DFT results

Calculations on Te in Pm-3m (+1% biaxial strain in the (001) plane) with PET-MAD-S 1.6 (machine-learned potential) yield a cell volume per atom of 32.9 A^3/atom. Experiment gives unstrained Te (P3121) a volume of 33.99 Å³/atom (diffraction). Calculations on tetragonal barium ferroniobate in P4/mmm with GGA-PBE yield a magnetization M of 0.40 μB per atom. With r²SCAN, we obtain for monoclinic NbWGe$_2$Si$_2$ in Cm ((001) in-plane biaxial strain of +2%, no out-of-plane cell relaxation) an electronic DOS in a window of about ±0.2 eV centered on the Fermi energy of 0.256 states/eV per atom. Calculations on Y4HfZrO10 in Amm2 (+0.75% biaxial strain in the (100) plane) with GGA-PBE yield a hole effective mass (harmonic mean over directions) of 1.696 m₀, an elastic strain energy of 1.421 meV/atom and a mean biaxial stress (tension positive) of 2.097 GPa. With HSE06@PBE, we obtain for monoclinic ordered Sn$_{0.75}$Ge$_{0.25}$O$_2$ in C2/m a computed energy gap of 2.31 eV. With GGA-PBE, we obtain for cubic ordered Mg$_{0.5}$Zn$_{0.5}$Ga$_2$O$_4$ in F$\bar{4}$3m ((110)-plane biaxial strain: +1.2%) a density of 5.363 g cm⁻³, an average distance from each atom to its closest neighbor of 2.014 angstrom, a d$_{min}$(Mg–first shell) of 2.000 angstrom, a longest center-to-vertex distance in the Mg coordination polyhedron of 2.014 angstrom and an ε$_⊥$ (normal to the (110) plane) of -0.832 %. With PBE+U, we obtain for Hg3NiF8 in Cmcm an a-axis lattice constant of 7.225 angstrom, a cell parameter along the b axis of 14.42 angstrom and a c-axis lattice parameter of 7.257 angstrom. Calculations on hexagonal LiBeBi intermetallic in P6$_3$/mmc with GGA-PBE yield a C13 of 7.25 GPa, a C33 of 30.96 GPa, a C44 of 8.40 GPa and a Poisson's ratio (Voigt–Reuss–Hill average) of 0.244.